First-principles data

C₅H₁₃Cl₃N₂Mg (P2₁, No. 4) by SevenNet-0+D3(BJ) (machine-learned potential) (remark: without LO-TO splitting) → highest zone-center phonon 3215 cm-1
Fe-langasite Fe₃Sr₃Si₂SbO₁₄, spins parallel by DFT-r2SCAN (remark: doubtful: the cell isn't fully relaxed) → magnetic moment 0.65 μB/atom
SiF4 (C2/c) by HSE06+D3 → density 2.285 g/cm³, mean distance to the nearest neighbour 1.564 Å, β of the conventional cell 117.0 °, mean distance from the Si site to its 4 nearest neighbours 1.564 Å [measured: SiF4 (cubic, I-43m): density 2.12 g/cm³]
triiron boride (Fe₃B) (I4̄2m, No. 121), +3% biaxial strain in the (001) plane by BLYP → magnetic moment 1.36 μB/atom
Ag₆SrAs₂ (P4/mmm, No. 123) by PET-MAD-S 1.6 (machine-learned potential) → volume 20.0 Å³/atom
L10 PdNi by DFT-r2SCAN → magnetic moment 0.59 μB/atom
BeHgGe2P4 (I-4) by PET-OMAD-S (machine-learned potential) (remark: without LO-TO splitting) → highest zone-center phonon 546 cm-1
Sn₂HfSe₃S₃ (R3, No. 146) by PBEsol0 → calculated smallest direct gap 2.193 eV
ZnMg₃CsSbAs₂ (Pmm2, No. 25) by DFT-HSE06 → formation energy -0.61 eV/atom
TaHfO₄ (P4/nmm, No. 129) by CHGNet 0.3.0 (machine-learned potential) → volume 10.7 Å³/atom
1T-titanium disulphide by vdW-DF2 → formation energy -1.48 eV/atom [measured: formation enthalpy -407 kJ/mol (powder, thermochemical tables of Kubaschewski et al.)]
2H delafossite silver aluminium oxide, +3.6% shear strain between [11-20] and [1-100] by DFT-HSE06 → calculated smallest direct gap 4.147 eV, energy relative to the unstrained cell 5.052 meV/atom, shear stress 3.966 GPa
USnS (P4/nmm) by HSEsol → magnetic moment 0.74 μB/atom
infinite-layer NiLaO₂, at 10 GPa by OFR2 → density of states within about 0.2 eV of the Fermi level 0.259 states/eV per atom, mean Fermi velocity 4.407 10⁵ m/s, spin polarisation near the Fermi level -14.52 %, largest spin moment on one atom 0.619 μB
Zr2RuGe2 (P4/mbm), +0.5% uniaxial strain along [110] by DFT-r2SCAN → volume 17.5 Å³/atom
dry ice (carbon dioxide), at 4 GPa by r2SCAN+D4 → volume 11.3 Å³/atom [measured: CO2 (Pa-3) at ambient pressure: volume 14.82 Å³/atom (150 K, diffraction)]
MnAl6Ge2 (P-62m), on the lattice of MnAl6Sn2 by DFT-PBEsol → mean distance to the nearest neighbour 2.598 Å, mean distance from the Ge site to its 9 nearest neighbours 2.899 Å
TaNbSe (P4mm) by vdW-DF3-opt1 → volume 18.6 Å³/atom
güggenite (Cu₂MgO₃), -0.5% uniaxial strain along [100] by DFT-PBEsol → energy relative to the unstrained cell 0.262 meV/atom, uniaxial stress, positive in tension -1.404 GPa
Al₅Ag₃ (Cm, No. 8), +1% biaxial strain in the (001) plane by DFT-HSE06 → calculated band gap 0.00 eV
SnS2 (Fd-3m), +1.2% shear strain between [001] and [110] by HLE16 → electron effective mass 0.61 m_e
NiLaO₃ (Imma, No. 74), -1.5% biaxial strain in the (001) plane by DFT-r2SCAN → volume 10.9 Å³/atom [measured: unstrained NiLaO3 (R-3c): volume 11.25 Å³/atom (diffraction)]
Mn₂SrBa₃O₆ (C2, No. 5) by DFT-r2SCAN → volume 16.7 Å³/atom
Hg₃Mg₂SeTe₄ (Immm, No. 71) by DFT-PBEsol → volume 25.8 Å³/atom